First-principles data

Task: estimate the GGA-PBEsol result for MnFeAl$_2$Sn$_2$ intermetallic (P$\bar{4}$m2) (biaxially strained by -3.6% in the (001) plane, cell otherwise fixed).
Answer: density of states within about 0.2 eV of the Fermi level 0.669 states/eV per atom, spin polarisation near the Fermi level -54.52 %, largest spin moment on one atom 1.877 μB, energy relative to the unstrained cell 40.18 meV/atom and mean in-plane stress, positive in tension -11.61 GPa

Q: What does LDA give for NaTl-type LiZn (Fd$\bar{3}$m)?
A: The density of states within about 0.2 eV of the Fermi level is 0.291 states/eV per atom and the mean Fermi velocity is 10.34 10⁵ m/s.

Q: What does r²SCAN give for BaPbO$_2$S (P4/mmm) (remark: doubtful)?
A: The density of states within about 0.2 eV of the Fermi level is 0.239 states/eV per atom.

Task: estimate the revPBE result for the lithium copper bismuth sulfide LiCuBi$_2$S$_6$ (R3) (biaxially strained by +2.4% in the (0001) plane, cell otherwise fixed).
Answer: density of states within about 0.2 eV of the Fermi level 0.707 states/eV per atom

Q: What does RPBE give for InBi (Fm-3m)?
A: The density of states within about 0.2 eV of the Fermi level is 0.710 states/eV per atom and the mean Fermi velocity is 10.33 10⁵ m/s.

Q: What does GGA-PBEsol give for YBaCuRuO$_5$ (P4mm) (-0.8% (001) biaxial strain)?
A: The density of states within about 0.2 eV of the Fermi level is 0.410 states/eV per atom, the spin polarisation near the Fermi level is -0.29 %, the energy relative to the unstrained cell is 2.322 meV/atom and the mean in-plane stress, positive in tension is -3.544 GPa.

Task: estimate the BLYP result for HfNbO4 (P-4m2) (+1.5% uniaxial strain along [100]).
Answer: density of states within about 0.2 eV of the Fermi level 0.685 states/eV per atom, energy relative to the unstrained cell 1.807 meV/atom and uniaxial stress, positive in tension 3.306 GPa

Q: What does r²SCAN give for Ag$_3$Zn$_3$CdSn intermetallic (Pmm2) (remark: doubtful: the k-mesh, or the interpolation on it, may be too coarse)?
A: The density of states within about 0.2 eV of the Fermi level is 0.288 states/eV per atom.

Task: estimate the r²SCAN result for L12 TiCo$_3$.
Answer: density of states within about 0.2 eV of the Fermi level 1.155 states/eV per atom and mean Fermi velocity 2.553 10⁵ m/s

Task: estimate the GGA-PBEsol result for the zirconium vanadium silicide ZrVSi (P4/nmm) (+1.5% shear deformation between [001] and [100]).
Answer: density of states within about 0.2 eV of the Fermi level 0.501 states/eV per atom

Q: What does optB88-vdW give for the molybdenum rhenium telluride MoReTe$_4$ (P$\bar{6}$m2)?
A: The density of states within about 0.2 eV of the Fermi level is 0.668 states/eV per atom.

Q: What does GGA-PBE give for BaSrCrBiS$_6$ (F$\bar{4}$3m)?
A: The density of states within about 0.2 eV of the Fermi level is 0.919 states/eV per atom, the spin polarisation near the Fermi level is 56.13 % and the largest spin moment on one atom is 1.991 μB.

Task: estimate the r²SCAN+rVV10 result for Ta$_2$WMo$_3$ intermetallic (Amm2).
Answer: density of states within about 0.2 eV of the Fermi level 0.478 states/eV per atom

Q: What does GGA-PBEsol give for YbSi (Cmcm) (+3% biaxial strain in the (100) plane)?
A: The density of states within about 0.2 eV of the Fermi level is 1.951 states/eV per atom.

Task: estimate the rVV10 result for TaWSSe$_3$ (P3m1) (-2.4% (11$\bar{2}$0) biaxial strain).
Answer: density of states within about 0.2 eV of the Fermi level 0.426 states/eV per atom, energy relative to the unstrained cell 9.143 meV/atom and mean in-plane stress, positive in tension -2.971 GPa

Task: estimate the GGA-PBEsol result for a 2D sheet of TiSSe (isotropic in-plane strain of -2.4%).
Answer: density of states within about 0.2 eV of the Fermi level 0.296 states/eV per atom

Task: estimate the RPBE result for Hf2RuN3 (I4/mmm).
Answer: density of states within about 0.2 eV of the Fermi level 0.339 states/eV per atom

Task: estimate the r²SCAN result for Ir2PtPdSi4 (Pm).
Answer: density of states within about 0.2 eV of the Fermi level 0.154 states/eV per atom

Q: What does GGA-PBEsol give for Ni2MnIn (Fm-3m)?
A: The density of states within about 0.2 eV of the Fermi level is 0.691 states/eV per atom, the mean Fermi velocity is 4.589 10⁵ m/s, the spin polarisation near the Fermi level is -34.68 % and the largest spin moment on one atom is 3.549 μB.
When it is measured, the ordered moment is 3.7 μB (for Mn, 15 K, XMCD).

Q: What does vdW-DF-C09 give for TiTaSnS6 (P3m1) (at 4 GPa)?
A: The density of states within about 0.2 eV of the Fermi level is 0.270 states/eV per atom.

Task: estimate the LAK result for Mn2As (P-62m).
Answer: density of states within about 0.2 eV of the Fermi level 0.416 states/eV per atom, spin polarisation near the Fermi level 17.86 % and largest spin moment on one atom 3.548 μB
In the lab, Mn2As (Cu2Sb (C38) type, P4/nmm) shows an ordered moment of 3.5 μB (for Mn, 298 K, B site, neutron diffraction).

Q: What does rSCAN give for Au5Sn (R32)?
A: The density of states within about 0.2 eV of the Fermi level is 0.265 states/eV per atom.

Task: estimate the GGA-PBEsol result for a sheet of HfTaSe2Te2.
Answer: density of states within about 0.2 eV of the Fermi level 0.463 states/eV per atom

Task: estimate the TPSS result for Nb$_2$O$_4$Se (C2/m) (at 6 gigapascals).
Answer: density of states within about 0.2 eV of the Fermi level 0.336 states/eV per atom